First-principles data

Measurements on NbO2F (alloy, Pm-3m) find a band gap of 3.2 eV. Calculations on niobium dioxyfluoride [P3_121] with HSE06 yield a calculated band gap of 4.01 eV.